{"compound": "LiPt", "space_group": "P-6m2", "method": "PBEsol", "electrical resistivity at 300 K [μΩ cm]": 4.3}
{"compound": "B2 ruthenium monoaluminide", "space_group": "Pm-3m", "system": "-3% (001) biaxial strain, out-of-plane dimension fixed", "method": "PBEsol", "electrical resistivity at 300 K [μΩ cm]": 5.5, "lab value": "unstrained RuAl (Pm-3m): resistivity 14.3 μΩ cm (polycrystal, 300 K, van der Pauw)"}
{"compound": "BaAl4", "space_group": "I4/mmm", "method": "r2SCAN", "electrical resistivity at 300 K [μΩ cm]": 23.2}
{"compound": "WC-type vanadium(III) nitride", "space_group": "P-6m2", "method": "PBEsol", "remark": "doubtful", "electrical resistivity at 300 K [μΩ cm]": 19.0, "lab value": "VN (cubic (A1), Fm-3m): resistivity 86 μΩ cm"}
{"compound": "hcp zinc metal", "method": "PBEsol", "remark": "doubtful", "electrical resistivity at 300 K [μΩ cm]": 7.3, "lab value": "resistivity 5.92 μΩ cm (298 K, conductivity)"}
{"compound": "B2 LuAu", "space_group": "Pm-3m", "system": "+1.5% biaxial strain in the (001) plane", "method": "PBEsol", "electrical resistivity at 300 K [μΩ cm]": 19.4}
{"compound": "AlB2-type NbB2", "space_group": "P6/mmm", "method": "r2SCAN", "electrical resistivity at 300 K [μΩ cm]": 9.8, "lab value": "resistivity 12 μΩ cm (C32, hexagonal)"}
{"compound": "gamma-titanium monoaluminide", "system": "+1.5% (001) biaxial strain", "method": "r2SCAN", "electrical resistivity at 300 K [μΩ cm]": 18.0, "lab value": "unstrained TiAl (phase not stated): resistivity 48.5 μΩ cm (fused sample)"}